First-principles data

crystal	space group	theory	remark	result	expt.
Pt4Pd3In	I4/mmm	r2SCAN	-	crystallographic density Dx 16.19 g/cm³; mean nearest-neighbour distance 2.778 angstrom; lattice constant a 3.939 angstrom; unit-cell parameter c 16.06 angstrom; average distance from the In site to its 12 nearest neighbors 2.817 angstrom	-
ZrNbMoCu	F-43m	r2SCAN	-	crystallographic density Dx 8.428 g/cm³; mean nearest-neighbour distance 2.801 angstrom; lattice constant a 6.470 angstrom; average distance from the Cu site to its 8 nearest neighbors 2.801 angstrom	-
Sc6Ir3NiPd2	Cmmm, no. 65	r2SCAN	-	crystallographic density Dx 9.172 g/cm³; mean nearest-neighbour distance 2.777 angstrom; lattice constant a 4.503 angstrom; unit cell dimension b 13.50 angstrom; unit-cell parameter c 6.659 angstrom; mean nearest-neighbour (NN) distance of palladium for a coordination number of 14 2.997 angstrom	-
Ti3NbN2	Imm2	r2SCAN	-	crystallographic density Dx 5.690 g/cm³; mean nearest-neighbour distance 2.048 angstrom; lattice constant a 4.089 angstrom; unit cell dimension b 4.296 angstrom; unit-cell parameter c 8.790 angstrom; average distance from the Nb site to its 3 nearest neighbors 2.138 angstrom	-
LiInSi2O6	C222, no. 21	HSE06	-	crystallographic density Dx 3.168 g/cm³; mean nearest-neighbour distance 1.690 angstrom; lattice constant a 5.442 angstrom; unit cell dimension b 9.556 angstrom; unit-cell parameter c 5.521 angstrom; average distance from the In site to its 4 nearest neighbors 2.023 angstrom	-
InGa2AsNSb	P1	r2SCAN	-	crystallographic density Dx 5.990 g/cm³; mean nearest-neighbour distance 2.201 angstrom; lattice constant a 6.778 angstrom; unit cell dimension b 6.785 angstrom; unit-cell parameter c 6.820 angstrom; mean nearest-neighbour (NN) distance of arsenic for a coordination number of 4 2.552 angstrom	-
Be3HgTe4	P-43m, no. 215	HSE06	-	crystallographic density Dx 6.050 g/cm³; mean nearest-neighbour distance 2.516 angstrom; lattice constant a 5.873 angstrom; average distance from the Hg site to its 4 nearest neighbors 2.740 angstrom	-
In2PSb	Pmc21, no. 26	HSE06	-	crystallographic density Dx 5.283 g/cm³; mean nearest-neighbour distance 2.630 angstrom; lattice constant a 4.386 angstrom; unit cell dimension b 7.605 angstrom; unit-cell parameter c 7.207 angstrom; average distance from the In site to its 4 nearest neighbors 2.696 angstrom	-
CsTlY2Se4	P-6m2, no. 187	r2SCAN	-	crystallographic density Dx 5.597 g/cm³; mean nearest-neighbour distance 3.031 angstrom; lattice constant a 4.203 angstrom; unit-cell parameter c 16.12 angstrom; average distance from the Tl site to its 6 nearest neighbors 3.338 angstrom	-
Ba2Y2Li3Ag	I4mm, no. 107	r2SCAN	-	crystallographic density Dx 3.845 g/cm³; mean nearest-neighbour distance 3.269 angstrom; lattice constant a 5.517 angstrom; unit-cell parameter c 16.49 angstrom; mean nearest-neighbour (NN) distance of silver for a coordination number of 5 3.127 angstrom; mean nearest-neighbour (NN) distance of lithium for a coordination number of 5 3.297 angstrom	-
NaVCl3	P63/mmc	HSE06	not the ground state	crystallographic density Dx 2.397 g/cm³; mean nearest-neighbour distance 2.664 angstrom; lattice constant a 6.809 angstrom; unit-cell parameter c 6.221 angstrom; average distance from the Na site to its 12 nearest neighbors 3.551 angstrom	-
Sc3Pd2Mg	P4/mmm, no. 123	r2SCAN	-	crystallographic density Dx 5.276 g/cm³; mean nearest-neighbour distance 2.888 angstrom; lattice constant a 3.389 angstrom; unit-cell parameter c 10.19 angstrom; average distance from the Mg site to its 14 nearest neighbors 3.239 angstrom	-
Fe5Si	Cmmm, no. 65	r2SCAN	-	crystallographic density Dx 7.347 g/cm³; mean nearest-neighbour distance 2.454 angstrom; lattice constant a 3.902 angstrom; unit cell dimension b 11.66 angstrom; unit-cell parameter c 3.054 angstrom; average distance from the Si site to its 14 nearest neighbors 2.628 angstrom	-
aluminium monosulfide	Pnnm, no. 58	r2SCAN	-	crystallographic density Dx 2.114 g/cm³; mean nearest-neighbour distance 2.295 angstrom; lattice constant a 5.537 angstrom; unit cell dimension b 9.232 angstrom; unit-cell parameter c 3.628 angstrom; average distance from the Al site to its 4 nearest neighbors 2.374 angstrom	-
ZnSb2	I4122, no. 98	r2SCAN	-	crystallographic density Dx 6.133 g/cm³; mean nearest-neighbour distance 2.767 angstrom; lattice constant a 8.389 angstrom; unit-cell parameter c 4.754 angstrom; average distance from the Zn site to its 4 nearest neighbors 2.767 angstrom	-
cobalt monoboride	Pnma, no. 62	r2SCAN	-	crystallographic density Dx 7.666 g/cm³; mean nearest-neighbour distance 1.950 angstrom; lattice constant a 5.113 angstrom; unit cell dimension b 3.045 angstrom; unit-cell parameter c 3.882 angstrom; average distance from the Co site to its 7 nearest neighbors 2.094 angstrom	density 7.25 g/cm³ (291 K), a = 5.25, b = 3.042, c = 3.956 Å (powder X-ray diffraction, on the paper's own axes)
Mo3In	P4/mmm, no. 123	r2SCAN	-	crystallographic density Dx 9.803 g/cm³; mean nearest-neighbour distance 2.755 angstrom; lattice constant a 3.330 angstrom; unit-cell parameter c 6.152 angstrom; mean first-shell distance at the Mo site 2.863 angstrom	-
Zr2PtS4Se2	P3m1, no. 156	r2SCAN+D3(BJ)	-	crystallographic density Dx 5.496 g/cm³; mean nearest-neighbour distance 2.534 angstrom; lattice constant a 3.669 angstrom; unit-cell parameter c 17.20 angstrom; average distance from the Zr site to its 6 nearest neighbors 2.589 angstrom	-
Ru2GaAl	Fm-3m, no. 225	r2SCAN	-	crystallographic density Dx 9.272 g/cm³; mean nearest-neighbour distance 2.590 angstrom; lattice constant a 5.982 angstrom; average distance from the Ru site to its 8 nearest neighbors 2.590 angstrom	-
Pb2Zn3S2Se3	R3m	r2SCAN	-	crystallographic density Dx 5.631 g/cm³; mean nearest-neighbour distance 2.502 angstrom; lattice constant a 4.013 angstrom; unit-cell parameter c 57.83 angstrom; average distance from the Pb site to its 4 nearest neighbors 2.913 angstrom	-
CaCd3F8	Pm-3m, no. 221	r2SCAN	-	crystallographic density Dx 5.575 g/cm³; mean nearest-neighbour distance 2.338 angstrom; lattice constant a 5.402 angstrom; mean nearest-neighbour (NN) distance of calcium for a coordination number of 8 2.343 angstrom; mean nearest-neighbour (NN) distance of cadmium for a coordination number of 8 2.338 angstrom	-
CsTlBa2Br6	R3, no. 146	r2SCAN	-	crystallographic density Dx 3.986 g/cm³; mean nearest-neighbour distance 3.252 angstrom; lattice constant a 8.567 angstrom; unit-cell parameter c 21.46 angstrom; average distance from the Cs site to its 6 nearest neighbors 3.677 angstrom	-
CuAg2O	C2/m	r2SCAN	-	crystallographic density Dx 8.937 g/cm³; mean nearest-neighbour distance 2.166 angstrom; lattice constant a 4.939 angstrom; unit cell dimension b 9.300 angstrom; unit-cell parameter c 4.822 angstrom; lattice parameter β (conventional cell) 97.81 deg	-
MoAl3Cu2	P4/mmm, no. 123	r2SCAN	-	crystallographic density Dx 6.124 g/cm³; mean nearest-neighbour distance 2.623 angstrom; lattice constant a 2.734 angstrom; unit-cell parameter c 11.03 angstrom; average distance from the Al site to its 12 nearest neighbors 2.691 angstrom	-